DFT results

formula & space group & system & observed & functional & remark & result \\
\hline
Ag4Au2TaNbS8 & P-4m2 & -3% biaxial strain in the (001) plane, other dimensions held & - & DFT-HSE06 & - & theoretical Eg 2.22 eV \\
Ba3 O9 Sc4 & R-3 & (11-20) biaxial strain, ε = +4.5% & - & DFT-r2SCAN & without LO-TO splitting & maximum zone-center phonon frequency (no LO-TO splitting) 665 cm-1 \\
As2 Be2 Mg1 & P-3m1 & - & - & DFT-PBEsol & without LO-TO splitting & maximum zone-center phonon frequency (no LO-TO splitting) 482 cm-1 \\
Co1 Fe2 Mn2 Pd1 & P2/m & - & - & DFT-r2SCAN & - & average volume per atom 13.3 A^3/atom \\
Bi1 K1 S1 Se1 & Cm & - & - & DFT (LDA) & - & largest normal-mode wavenumber at the simulation cell's Brillouin-zone center 331.8 cm-1 \\
Sr4Sn4As3P & Cm & - & - & DFT-r2SCAN & - & average DOS within approximately ±0.4 eV of the Fermi level 0.436 states/eV per atom; largest normal-mode wavenumber at the simulation cell's Brillouin-zone center 275.8 cm-1 \\
I5 In2 Tl3 & C2/m & - & - & HSEsol & - & theoretical Eg 2.23 eV \\
Br2 F4 Ge1 Rb2 & I4/mmm & - & - & DFT-PBEsol & - & CBM effective mass 0.62 mₑ \\
Au1 Cu1 Sr2 & R3m & - & - & rSCAN & - & average DOS within approximately ±0.2 eV of the Fermi level 0.532 states/eV per atom \\
Mg2YCo2 & I4/mmm & - & - & AM05 & - & average DOS within approximately ±0.2 eV of the Fermi level 1.108 states/eV per atom; near-EF spin polarization -51.50 %; maximum local spin moment 0.309 μ_B \\
Br1 I4 Rb5 & I4/mmm & - & - & PET-MAD-S 1.6 (machine-learned potential) & - & formation energy per atom -1.90 eV/atom \\
Au2 Cu4 Pt1 & I4/mmm & - & - & DFT-PBEsol & - & electron-phonon resistivity at 300 K 5.8 μΩ·cm \\
wurtzite BP & - & -3.6% strain applied along the [0001] axis & unstrained BP (F-43m): volume 11.77 Å³/atom (diffraction) & r2SCAN+D3(BJ) & - & average volume per atom 11.2 A^3/atom \\
HfNb3C2N2 & P3m1 & - & - & MACE-MPA-0 (machine-learned potential) & - & formation energy per atom -0.72 eV/atom \\
cubic perovskite CsMgCl3 & Pm-3m & at 4 GPa & - & DFT-PBEsol & without LO-TO splitting & maximum zone-center phonon frequency (no LO-TO splitting) 321 cm-1 \\
As1 Si1 V6 & Pm-3 & - & - & DFT-r2SCAN & - & cell length a 4.693 Å; mass per unit volume 6.565 g/cc; mean nearest-neighbour distance 2.379 Å \\
K1 Na1 Nb2 O6 & Pm & (001) biaxial strain, ε = -0.75% & - & DFT-r2SCAN & - & strain energy 0.934 meV atom⁻¹; average in-plane stress (tensile positive) -1.550 GPa \\
Bi1 Ga1 O6 Te1 & P312 & - & band gap 3.49 eV (298 K, UV-vis diffuse reflectance) & DFT-HSE06 & - & theoretical Eg 3.56 eV \\
Cd6 S1 Se7 Zn2 & P3m1 & (0001) biaxial strain, ε = +1.5% & - & DFT-r2SCAN & - & theoretical Eg^dir 1.179 eV \\
V3Si & Pm-3m & - & V3Si (Pm-3n): formation enthalpy -150.62 kJ/mol (298 K) & DFT-PBEsol & - & formation energy per atom -0.35 eV/atom \\
Mg2 Pt2 Y1 & I4/mmm & - & - & DFT-PBEsol & - & average volume per atom 19.5 A^3/atom \\
Ag1 Cd1 Zn1 & P-6m2 & - & - & DFT-HSE06 & - & C13 32.46 GPa; C33 132.3 GPa; C44 15.57 GPa; νH 0.331; isotropic aggregate VP 3.559 km s⁻¹; shear sound speed (polycrystalline) 1.791 km s⁻¹ \\
Al2 W1 Zn1 & I-4m2 & 15 GPa & - & DFT-PBEsol & - & average DOS within approximately ±0.2 eV of the Fermi level 0.126 states/eV per atom \\
In2 N5 Sc3 & I4/mmm & - & - & DFT-PBEsol & - & average volume per atom 11.8 A^3/atom \\
Cr1 Cu5 & Cmmm & - & - & DFT-HSE06 & - & formation energy per atom 0.07 eV/atom \\
Ag2 Be1 S4 Ti1 & I-42m & -3% axial strain along [100] at fixed cross-section & - & r2SCAN+rVV10 & - & theoretical Eg 1.13 eV \\
K1 Li1 Na1 S4 V1 & I-4 & lattice fixed to that of KNaLiVSe4 & - & HSEsol & - & theoretical Eg^dir 2.343 eV \\
Al1 Mg4 & I4/m & - & - & DFT-r2SCAN & without LO-TO splitting & maximum zone-center phonon frequency (no LO-TO splitting) 265 cm-1 \\
white tin (Sn) & - & (110) biaxial strain, ε = -1% & - & DFT-r2SCAN & - & average DOS within approximately ±0.2 eV of the Fermi level 0.438 states/eV per atom; average band velocity magnitude at EF 13.38 10⁵ m/s; ħω_p (directional average) 9.065 eV; ρ0λ averaged over transport directions 8.756 10⁻¹⁶ Ω m²; strain energy 1.866 meV atom⁻¹; average in-plane stress (tensile positive) -1.094 GPa \\
B4 Hf1 Zr1 & P6/mmm & - & - & DFT-HSE06 & - & theoretical Eg 0.00 eV \\
Ni1 Ti2 W1 & P4/mmm & - & - & DFT (LDA) & - & average volume per atom 14.0 A^3/atom \\
MgAg2SnS4 & I-4 & - & - & PET-OMat-S (machine-learned potential) & - & average volume per atom 24.4 A^3/atom \\